{"compound": "Ni2 P2 Ti1", "space_group": "P3̄m1, No. 164", "method": "r²SCAN", "enthalpy of formation [eV per atom]": -0.86}
{"compound": "KLaBe4N4", "space_group": "P4/nbm", "system": "neutral N vacancy", "method": "r²SCAN", "vacancy-induced change in total magnetic moment [μ_B]": 0.00}
{"compound": "LaTh2", "space_group": "P6/mmm", "method": "GGA-PBE", "volume per atom [Å³/atom]": 34.6}
{"compound": "wurtzite beryllium telluride", "method": "the study of doping limits (r²SCAN, against HSE06's band edges)", "p-type Fermi-level pinning energy above the valence-band maximum [eV]": -1.03, "n-type Fermi-level limit below E_C [eV]": 0.99}
{"compound": "As2 K1 Ni2", "space_group": "C2/m, No. 12", "method": "r²SCAN", "total magnetic moment per atom [μB per atom]": 0.00}
{"compound": "Y2MgSe4", "space_group": "Fd-3m", "system": "As on Se's site", "method": "r²SCAN, against HSE06's band edges", "donor ionization energy [eV]": 1.61, "dopant acceptor ionisation energy (E_a − E_v) [eV]": 1.08, "deepest defect level measured from the nearest band edge [eV]": 1.08}
{"compound": "Cl6 Sn1 Th1", "space_group": "P6̄, No. 174", "method": "r²SCAN+rVV10", "ρ_calc [g/cm3]": 4.54, "energy relative to competing phases [meV atom⁻¹]": 8, "energy of cohesion [eV per atom]": 4.28}
{"compound": "ThIrP", "space_group": "P63/mmc", "method": "r²SCAN", "total magnetic moment per atom [μB per atom]": 0.00}
{"compound": "La2CoPd", "space_group": "Amm2", "method": "r²SCAN", "ρ_calc [g/cm3]": 7.56, "energy of cohesion [eV per atom]": 4.52, "DOS(E_F) [per eV per atom]": 0.48}
{"compound": "Be₂P₂O₇ (beryllium diphosphate)", "space_group": "Pmn2₁, No. 31", "method": "r²SCAN", "r2SCAN electronic dielectric constant": 2.32}
{"compound": "corderoite (Hg₃S₂Cl₂)", "space_group": "I2₁3, No. 199", "method": "r²SCAN", "volume per atom [Å³/atom]": 26.5, "lab value": "volume = 25.52 Å³/atom (diffraction)"}
{"compound": "Bi1 Cu1 O2", "space_group": "P2₁/m, No. 11", "method": "r²SCAN+rVV10", "enthalpy of formation [eV per atom]": -1.00}
{"compound": "RbLiMgO2", "space_group": "I-4m2", "method": "r²SCAN", "total magnetic moment per atom [μB per atom]": 0.00}
{"compound": "NpPo2", "space_group": "P4/nmm", "method": "r²SCAN", "largest atom-resolved magnetic moment [μ_B]": 3.96, "abs((N_↑ − N_↓)/(N_↑ + N_↓)) at E_F [%]": 29}
{"compound": "Ca1 Cu2", "space_group": "Imma, No. 74", "method": "GGA-PBE", "ρ_calc [g/cm3]": 4.92, "energy relative to competing phases [meV atom⁻¹]": 12, "energy of cohesion [eV per atom]": 3.12, "DOS(E_F) [per eV per atom]": 0.38}
{"compound": "LaO(OH)", "space_group": "Pnma", "method": "r²SCAN+rVV10", "ρ_calc [g/cm3]": 5.46, "energy relative to competing phases [meV atom⁻¹]": 30, "energy of cohesion [eV per atom]": 5.86, "lab value": "LaO(OH) (monoclinic, P21/m): density = 5360 kg/m³"}
{"compound": "SnS, doped with 10^18.8 cm⁻³ Na, grown at 350 °C with anion share 1", "method": "VASP (PBEsol with hybrid band edges)", "remark": "an upper limit", "log10 of the compensating charge concentration in cm⁻³": 12}
{"compound": "Ge point defect in the Al₃₆Ga₁₂N₄₈ host", "method": "HSE (32% exact exchange)", "formation energy ΔE_f from strain-free parent binaries [meV per cation]": 8}
{"compound": "copper containing trace antimony at 750 °C under an applied +1 GPa", "method": "Our DFT code (LDA)", "remark": "positive pressure is hydrostatic tension", "binding energy of the solute–vacancy pair [eV]": 0.589, "barrier for the solute jump into a neighboring vacancy [eV]": 0.487, "activation energy E_a of the impurity diffusion coefficient [eV]": 1.62, "log₁₀[D_solute/(cm² s⁻¹)]": -9.975}
{"compound": "α-dimagnesium diphosphate", "method": "r²SCAN", "volume per atom [Å³/atom]": 10.9, "lab value": "volume = 10.84 Å³/atom (diffraction)"}
{"compound": "GaSb–GaAs alloy (43% GaAs) doped with Be to 10^19.18 cm⁻³ and grown at 400 °C at anion share 0.65", "method": "Our DFT code (r²SCAN)", "log10 of the hole concentration in cm⁻³": 19.18, "common logarithm of the solubility per cubic centimeter": 20.18, "dopant supersaturation [eV]": -0.343}
{"compound": "Al2O3: the α-Al2O3(0001) surface with 2 F, 2 O and 2 H added, structure 6cbada", "method": "Our DFT code (PBEsol)", "E_rel (start = 0) [eV]": -5.14}
{"compound": "MgZn2-type ThTc₂", "method": "GGA-PBE", "theoretical band gap [eV]": 0.00, "lab value": "band gap = 0 eV (C-14, a metal, no gap)"}
{"compound": "Ho5 Ir3", "space_group": "P6₃/mcm, No. 193", "method": "r²SCAN", "enthalpy of formation [eV per atom]": -0.89}
{"compound": "As-doped CdTe (10^16.75 cm⁻³) grown at 800 °C with an anion share of 0.2", "method": "Our DFT code (r²SCAN)", "log10 of the hole concentration in cm⁻³": 17.04, "acceptor binding energy [eV]": 0.0518, "common logarithm of the solubility per cubic centimeter": 19.79, "dopant supersaturation [eV]": -1.12}
{"compound": "antifluorite rubidium(I) oxide", "system": "(331)-oriented surface", "method": "r²SCAN+rVV10", "E_surf [J/m^2]": 0.34}
{"compound": "⅓ CN + ⅓ F + ⅓ P on the C face of 3C-SiC(111) at −1.8% strain", "method": "GGA-PBEsol", "remark": "counted from the hydrogen-terminated face", "additional surface stress [N/m]": -4.13}
{"compound": "Ba3 O9 Sc4", "space_group": "R3̄, No. 148", "method": "r²SCAN", "ρ_calc [g/cm3]": 5.30, "energy relative to competing phases [meV atom⁻¹]": -15, "energy of cohesion [eV per atom]": 6.51}
{"compound": "Ni₂P (dinickel phosphide)", "space_group": "Pnma, No. 62", "method": "GGA-PBEsol", "total magnetic moment per atom [μB per atom]": 0.00}
{"compound": "Te in 3 µm of silicon, doped to 1.2e15 cm⁻³", "method": "VASP (PBE, one k-point)", "log10 of the dark current per unit area [A/cm²]": -16.7}
{"compound": "Al4 H1 Pt4", "space_group": "R3, No. 146", "system": "spin-unpolarized", "method": "r²SCAN", "volume per atom [Å³/atom]": 13.4}
{"compound": "B2 Na3 O6 Sc1", "space_group": "P2₁/c, No. 14", "method": "r²SCAN", "ρ_calc [g/cm3]": 2.91, "energy relative to competing phases [meV atom⁻¹]": -14, "energy of cohesion [eV per atom]": 5.73}